First-principles data

1. SnSb3 in R-3m: MS2 atomic volume 28.3 A^3/atom
2. CaPb₃ in Pm3̄m: PET-OMAD-S (machine-learned potential) atomic volume 28.7 A^3/atom; vs observed: volume = 29.25 Å³/atom (diffraction)
3. Pb₄CdTe₅ in I4/mmm, -1% biaxial strain parallel to (001): GFN1-xTB (tight binding) atomic volume 29.4 A^3/atom
4. MoP in P6₃/mmc, +2% biaxial strain parallel to (0001): r²SCAN atomic volume 14.9 A^3/atom; vs observed: unstrained MoP (P-6m2): volume = 14.35 Å³/atom (diffraction)
5. SrPtPb in P2₁3, +3% biaxial strain parallel to (001): PET-OMAD-S (machine-learned potential) atomic volume 30.2 A^3/atom
6. SrTaH₇ in P2₁/m, under an applied pressure of 9 GPa: HSE atomic volume 8.6 A^3/atom
7. MgSnO2 in Imma: HSE06+D3 atomic volume 16.4 A^3/atom
8. GdSnO in P4/nmm: MACE-MPA-0 (machine-learned potential) atomic volume 21.4 A^3/atom